DFT results

A neutral gallium-on-aluminum antisite (site 2 of 5) in GaAl$_5$N$_6$ (No. 8) (supercell size: 36 atoms, reference: pure elements) was studied in SevenNet-l3i5+D3(BJ) (machine-learned potential), where its ΔE$_f$ equals 1.91 eV.

the LaGeSi (100) surface (No. 119) (8.6 Å thin film) was studied in r²SCAN, where its density of states within about 0.2 eV of the Fermi energy equals 0.443 states/eV per atom.

3R-MoSSe (No. 160) was studied in PBE+D2, where its calculated E$_{gap}$ equals 0.67 eV. Measurements on MoSSe (P3m1) find an optical gap of 1.68 eV (film, 1 layer, photoluminescence).

the beta-Sn$_3$N$_4$ (0001) surface (8.7 Å thin film) was studied in PBE+D3(BJ) (remark: doubtful: it includes the strain energy of another functional's geometry), where its surface energy equals 1.66 J/m2.